DFT results

crystal  space group  case  method  remark  volume per atom [Å³/atom]  experiment
La2SnBr2  R-3m  -  rVV10  -  35.9  -
Mn3Co4Ge  P4/mmm  -  SevenNet-l3i5 (machine-learned potential)  doubtful: it relaxed to a cell whose proportions differ from the given one's by over 8%  11.6  -
Ag2TiSSe2  Cmc21  -  DFT-PBEsol  -  22.4  -
ScBi3Sb2Te9  P3m1  -  rev-vdW-DF2  -  33.3  -
BAlPSb  I212121  -  DFT-PBEsol  -  18.9  -
In3Ga5Sb5As3  Pmm2  +1% biaxial strain in the (100) plane  DFT (r2SCAN)  -  29.2  -
CsFeO6I  P312  5 GPa  PET-OMat-S (machine-learned potential)  -  16.2  -
WZr2S4Se2  P-6m2  -  rev-vdW-DF2  -  22.1  -
CaHOBr  P63mc  -  DFT-PBEsol  -  16.8  -
Nb5Pt2  I4/mmm  -  DFT-PBEsol  -  16.9  -
Sr2NiCuP2  P-6m2  -  DFT (r2SCAN)  -  20.3  -
Rb2MgH4  I4/mmm  -  MACE-MPA-0 (machine-learned potential)  -  17.7  -
chalcopyrite ZnGeAs2  I-42d  +1.6% uniaxial strain along [100]  MACE-MPA-0 (machine-learned potential)  -  23.5  unstrained ZnGeAs2 (I-42d): volume = 22.40 Å³/atom (diffraction)
L10 PtMn  -  biaxial ε∥ = +1%, (100) plane  DFT (r2SCAN)  -  15.0  unstrained PtMn (P4/mmm): volume = 14.66 Å³/atom (diffraction)
As2Ga2S3Te3  R3m  biaxial ε∥ = +0.5%, (0001) plane  r2SCAN+rVV10  -  23.4  -
CuGaCl4  I-4  -  hybrid DFT (HSE06)  -  28.4  CuGaCl4 (P-42c): volume = 24.90 Å³/atom (288 K, diffraction)
Mg5Mn2Se3Te4  R3m  -  hybrid DFT (HSE06)  -  30.2  -
TiFePt2  I4/mmm  -  HSE12s  doubtful  14.7  -
RuNi2Al3  P-3m1  biaxial ε∥ = +0.75%, (11-20) plane  MACE-MPA-0 (machine-learned potential)  -  12.8  -
IrNi2Si4  R-3m  -  GFN1-xTB (tight binding)  -  15.4  -
ScCrO4  I41/amd  without spin polarization  DFT (r2SCAN)  -  11.7  -
Cu2CdSnTe4  I-42m  -  PET-OMat-S (machine-learned potential)  -  31.1  -
Zn3SeTe2  C222  -  MACE-MPA-0 (machine-learned potential)  -  24.9  -
Sn3Se4  C2/m  -  DFT-PBEsol  -  27.3  -